Within r2SCAN+rVV10, HgZnSe2 (space group Cm) is found to have a volume of 25 Å³/atom.
RbIn3Cr2O8(OH)6 (space group R-3m) was studied in r2SCAN meta-GGA, where its volume equals 12 Å³/atom.
Within r2SCAN meta-GGA, Y3CuSiS7 (space group P6_3) is found to have a volume of 20 Å³/atom.
Experiment gives Ba2YInSe5 (Cmc21) a volume of 29.37 Å³/atom (153 K, diffraction). Within r2SCAN+rVV10, barium yttrium indium selenide (Ba2YInSe5) (space group Cmc2_1) is found to have a volume of 30 Å³/atom.
Within r2SCAN meta-GGA, zinc aluminum chromium sulfide (ZnAlCr4S8) (space group F-43m) is found to have a volume of 18 Å³/atom.
In the lab, Bi2ZnB2O7 (Pba2) shows a volume of 12.13 Å³/atom (293 K, diffraction). Within r2SCAN meta-GGA, Bi2ZnB2O7 (space group Pba2) is found to have a volume of 12 Å³/atom.
Sn3(P2O7)2 (space group P2_1/c) was studied in r2SCAN meta-GGA, where its volume equals 14 Å³/atom.
lanthanum titanium tantalum nitride (La2TiTaN5) (space group Cmc2_1) was studied in r2SCAN meta-GGA, where its volume equals 14 Å³/atom.
rubidium iron sulfide (Rb3FeS3) (space group P2_1/c) was studied in r2SCAN+rVV10, where its volume equals 30 Å³/atom.
Within r2SCAN meta-GGA, Cu3NbTeSe3 (space group R3m) is found to have a volume of 24 Å³/atom.
zinc iron tin oxide (ZnFeSnO4) (space group Imma) was studied in r2SCAN+U, where its volume equals 12 Å³/atom.
Ag2IF·H2O (space group P2_1) was studied in r2SCAN+rVV10, where its volume equals 16 Å³/atom.
Ca2ZnAsP (space group Cmc2_1) was studied in r2SCAN meta-GGA, where its volume equals 23 Å³/atom.
Within r2SCAN meta-GGA, Cd4OS3 (space group Pmn2_1) is found to have a volume of 23 Å³/atom.
Within r2SCAN+U, scandium vanadium oxide (Sc2V2O7) (space group Fd-3m) is found to have a volume of 10 Å³/atom.
Within r2SCAN meta-GGA, magnesium zinc sulfide (MgZn3S4) (space group I-42m) is found to have a volume of 20 Å³/atom.